BaBiO2I [Cmcm] by r2SCAN meta-GGA -> V/N 25.6 A^3/atom; vs experiment: volume 24.69 Å³/atom (diffraction)